According to r2SCAN meta-GGA, zircon-type europium orthovanadate has a volume of 14 Å³ per atom.
According to HSE06 hybrid DFT, Bi$_{2}$Ca (Cmcm, orthorhombic) has a volume of 31 Å³ per atom. Experiment gives it a volume of 30.82 Å³/atom (diffraction).
At the revPBE+D3 level, orthorhombic dinickel silicide shows a volume of 10 Å³ per atom. In the lab, it shows a volume of 10.87 Å³/atom (diffraction).
At the PBE0 level, PrScO3 (Pnma) shows a volume of 13 Å³ per atom. Measurements on it find a volume of 13.01 Å³/atom (298 K, diffraction).
According to revPBE, triclinic silver dimolybdate (remark: it relaxed far from the starting structure) has a volume of 29 Å³ per atom. In experiments on it, the volume is 13.36 Å³/atom (diffraction).
According to r²SCAN+D4, spinel cadmium chromite has a volume of 11 Å³ per atom. Experimentally, it has a volume of 11.34 Å³/atom (diffraction).
According to DFT (PBE), cesium tetrachlorocuprate (Cs$_{2}$CuCl$_{4}$) (Pnma, orthorhombic) has a volume of 35 Å³ per atom. Measurements on Cs2CuCl4 (Pnma) find a volume of 32.86 Å³/atom (diffraction).
At the DFT (PBE) level, BaSm2ZnO5 (Pnma) shows a volume of 15 Å³ per atom. When it is measured, the volume is 14.66 Å³/atom (diffraction).
According to HSE06 hybrid DFT, Bi$_{2}$Mg$_{2}$Ca (P$\bar{3}$m1, trigonal) has a volume of 30 Å³ per atom. As measured, it has a volume of 29.57 Å³/atom (173 K, diffraction).
At the r²SCAN+rVV10 level, AlLa (Cmcm, orthorhombic) shows a volume of 26 Å³ per atom.
According to HSE06 hybrid DFT, yttrium dialuminide (YAl$_{2}$) (Fd$\bar{3}$m, cubic) has a volume of 20 Å³ per atom.
At the DFT (PBEsol) level, SnTiRh$_{2}$ (I4/mmm, tetragonal) shows a volume of 15 Å³ per atom.
According to r²SCANh, akimotoite (magnesium metasilicate) (R$\bar{3}$, rhombohedral) has a volume of 9 Å³ per atom. Experiment gives it a volume of 8.75 Å³/atom (diffraction).
According to RPBE, C14 TiCr2 (P63/mmc) has a volume of 14 Å³ per atom. Experiment gives it a volume of 14.05 Å³/atom (diffraction).
At the HSE06+D3 level, o-Fe$_{7}$C$_{3}$ (Pnma, orthorhombic) shows a volume of 10 Å³ per atom. Measurements on Fe7C3 (Pnma) find a volume of 9.31 Å³/atom (diffraction).
At the B3LYP level, Cu12Sb4S13 (I-43m) shows a volume of 21 Å³ per atom. When Cu12Sb4S13 (I-43m) is measured, the volume is 19.00 Å³/atom (295 K, diffraction).
At the r²SCAN+D4 level, Cs3Sb2I9 (P-3m1) shows a volume of 46 Å³ per atom. Experiment gives it a volume of 45.73 Å³/atom (diffraction).
According to revPBE, Cu$_{3}$KS$_{2}$ (C2/m, monoclinic) has a volume of 19 Å³ per atom. When it is measured, the volume is 18.23 Å³/atom (diffraction).
At the rev-vdW-DF2 level, TlCr5Se8 (C2/m) shows a volume of 20 Å³ per atom. In experiments on TlCr5Se8 (C2/m), the volume is 20.76 Å³/atom (diffraction).
At the revPBE level, NiO (Fm-3m) shows a volume of 9 Å³ per atom. Experiment gives it a volume of 9.11 Å³/atom (diffraction).
According to optB88-vdW, Sn$_{3}$Lu$_{5}$ (P6$_{3}$/mcm, hexagonal) has a volume of 26 Å³ per atom.
At the revTPSS level, iridium diselenide (IrSe$_{2}$) (Pnma, orthorhombic) shows a volume of 20 Å³ per atom. When IrSe2 (Pnma) is measured, the volume is 19.35 Å³/atom (diffraction).
According to DFT-LDA, fluorite-type lanthanum dihydride has a volume of 14 Å³ per atom. In experiments on it, the volume is 15.09 Å³/atom (diffraction).
According to r²SCANh, monazite cerium phosphate has a volume of 13 Å³ per atom. In experiments on CePO4 (P21/c), the volume is 12.37 Å³/atom (diffraction).
At the revPBE level, In$_{2}$La$_{2}$BaSe$_{7}$ (Pbam, orthorhombic) shows a volume of 29 Å³ per atom.
According to revPBE, half-Heusler MnNiSb (F-43m) has a volume of 18 Å³ per atom. Experimentally, it has a volume of 17.35 Å³/atom (diffraction).
According to revPBE+D3, double perovskite Cs2NaFeCl6 (Fm-3m) has a volume of 28 Å³ per atom. Experiment gives Cs2NaFeCl6 (Fm-3m) a volume of 27.64 Å³/atom (300 K, diffraction).
At the r²SCANh level, Pb$_{2}$Pd (I4/mcm, tetragonal) shows a volume of 23 Å³ per atom. Experiment gives Pb2Pd (I4/mcm) a volume of 22.95 Å³/atom (diffraction).
At the r²SCAN+D3 level, terbium tetraboride (TbB$_{4}$) (P4/mbm, tetragonal) shows a volume of 10 Å³ per atom. Measurements on it find a volume of 10.25 Å³/atom (diffraction).
According to vdW-DF2, InBr3 (C2/m) has a volume of 35 Å³ per atom. Measurements on it find a volume of 30.33 Å³/atom (diffraction).
At the r²SCANh level, ytterbium titanate (Yb$_{2}$Ti$_{2}$O$_{7}$) (Fd$\bar{3}$m, cubic) shows a volume of 11 Å³ per atom. As measured, Yb2Ti2O7 (Fd-3m) has a volume of 11.68 Å³/atom (diffraction).
According to vdW-DF3-opt2, Cd$_{12}$Ge$_{17}$B$_{8}$O$_{58}$ (P$\bar{4}$, tetragonal) has a volume of 11 Å³ per atom. When it is measured, the volume is 11.02 Å³/atom (293 K, diffraction).